DFT results

Q: What does PBEsol give for Sn₃Ge₂SiN₈ (Pm) (-2% biaxial strain in the (001) plane)?
A: The mean atomic volume is 13.8 Å³/atom.

Task: estimate the r2SCAN result for the barium strontium oxide BaSr₂O₃ (P3̄m1) (-3% uniaxial strain along [0001]).
Answer: mean atomic volume 18.3 Å³/atom

Q: What does rigid-ion Morse (force field) give for the zirconium titanium oxide Zr₃TiO₈ (P4̄m2) (remark: doubtful)?
A: The mean atomic volume is 10.8 Å³/atom.

Task: estimate the PET-OMAD-S+D3(BJ) (machine-learned potential) result for alpha-cristobalite-like CO₂ (+1% uniaxial strain along [001]).
Answer: mean atomic volume 7.5 Å³/atom
Measurements on unstrained CO2 (Pa-3) find a volume of 14.82 Å³/atom (150 K, diffraction).

Task: estimate the MEAM (force field) result for the Co-Pd compound CoPd (R3̄m).
Answer: mean atomic volume 13.2 Å³/atom

Task: estimate the r2SCAN result for defect chalcopyrite ZnGa₂Se₄.
Answer: mean atomic volume 24.2 Å³/atom

Q: What does PBE+D3(BJ) give for In4S3Te3 (C2/m)?
A: The mean atomic volume is 27.0 Å³/atom.

Task: estimate the PET-OMat-S (machine-learned potential) result for Cu3In3N2Bi2 (P4mm).
Answer: mean atomic volume 19.8 Å³/atom

Task: estimate the SevenNet-0 (machine-learned potential) result for Pt₄GeSi (Pmn2₁) (remark: doubtful: it relaxed to a cell whose proportions differ from the given one's by over 8%).
Answer: mean atomic volume 15.8 Å³/atom

Q: What does r2SCAN give for the hafnium niobium titanium carbide HfNb₂TiC₄ (C2/m) (-0.5% biaxial strain in the (100) plane)?
A: The mean atomic volume is 11.2 Å³/atom.

Task: estimate the PET-OMat-S (machine-learned potential) result for the samarium nickel aluminum oxide Sm₂NiAlO₆ (P4/mmm) (at 4.5 GPa).
Answer: mean atomic volume 10.5 Å³/atom

Task: estimate the CHGNet 0.3.0 (machine-learned potential) result for Cu₂Sc₂S₃Se (C2) (-3% uniaxial strain along [100]) (remark: doubtful: it relaxed to a cell whose proportions differ from the given one's by over 8%).
Answer: mean atomic volume 21.4 Å³/atom